(NH3OH)N5·2H2O (P21/c): theory against experiment

Volume. Measurements give 9.18 Å³/atom (173 K, diffraction). Calculations give 9.13 Å³/atom with HSE06+D3.